Calculated properties

Within MS2, the ruthenium zinc tin germanide Ru4Zn2SnGe [P4/mmm, tetragonal] (1/1 superlattice) (remark: doubtful: it includes the strain energy of another functional's geometry) is found to have a formation energy of -0.10 eV/atom.

Within vdW-DF-cx, AuBiPCl [R3m] is found to have a density of states within about 0.4 eV of the Fermi level of 0.504 states/eV per atom.

In2AlGaAs2Bi2 [Pmm2, orthorhombic] (2/2 superlattice) was studied in DFT-PBEsol, where its density equals 6.237 g/cm³, its mean distance to the nearest neighbour equals 2.611 Å, its lattice constant a equals 4.335 Å, its lattice constant b equals 4.413 Å, its lattice constant c equals 24.89 Å and its mean distance from Al to its 4 nearest neighbours equals 2.621 Å.

FeNiSeTe [P-6m2] (4 + 4 superlattice) was studied in RPBE (remark: doubtful: it includes the strain energy of another functional's geometry), where its formation energy equals -0.01 eV/atom.

the vanadium tin selenide VSnSe4 [P-3m1, trigonal] was studied in PBE+D3(BJ), where its magnetic moment equals 0.18 μB/atom.

the copper cobalt nitride Cu2Co2N [P4/mmm, tetragonal] was studied in DFT-PBE (remark: doubtful), where its formation energy equals 0.37 eV/atom.

Within DFT (LDA), V [Im-3m, cubic] is found to have a density of states within about 0.4 eV of the Fermi level of 1.623 states/eV per atom.

Within DFT (LDA), a nanosheet of molybdenum sulfide MoS2 (two monolayers stacked with a 180° twist, sulfur over hollow sites) is found to have an ionization potential of 5.64 eV.

Within DFT-PBEsol, the lanthanum gallium oxide LaGaO3 [Pm-3m, cubic] is found to have a volume of 11.6 Å³/atom. Experimentally, LaGaO3 (Pnma) has a volume of 11.74 Å³/atom (diffraction).

Within PET-MAD-S 1.6 (machine-learned potential), Ba2F2BrCl [P21/m] (2 + 2 superlattice) is found to have a formation energy of -3.59 eV/atom.

Within DFT (LDA), a nanosheet of TiSSe (bilayer, 180° twist, Se on top of Se) is found to have a computed band gap of 0.00 eV.

TiSiO4 [Cmmm, orthorhombic] was studied in AM05, where its electron effective mass equals 0.83 m_e.

In2PAs [P-4m2, tetragonal] was studied in PBEsol+D3(BJ), where its volume equals 26.5 Å³/atom.

Within PBE+D3(BJ), TiMoSe2S2 [P3m1, trigonal] (4/4 superlattice) is found to have a computed band gap of 0.00 eV.

Within DFT (LDA), the cesium potassium tin phosphide CsKSn2P2 [P3m1, trigonal] (2/2 superlattice) (remark: doubtful: it includes the strain energy of another functional's geometry) is found to have a formation energy of -0.38 eV/atom.

Within DFT-PBEsol, the hafnium titanium oxide HfTiO4 [P-42_1m, tetragonal] (2/2 superlattice) is found to have a density of 7.088 g/cm³, a mean distance to the nearest neighbour of 1.969 Å, a lattice constant a of 4.704 Å, a lattice constant c of 6.149 Å, a mean distance from Ti to its 6 nearest neighbours of 1.971 Å and a mean distance from Hf to its 6 nearest neighbours of 2.065 Å. Measurements on HfTiO4 (Pbcn) find a density of 7.21 g/cm³.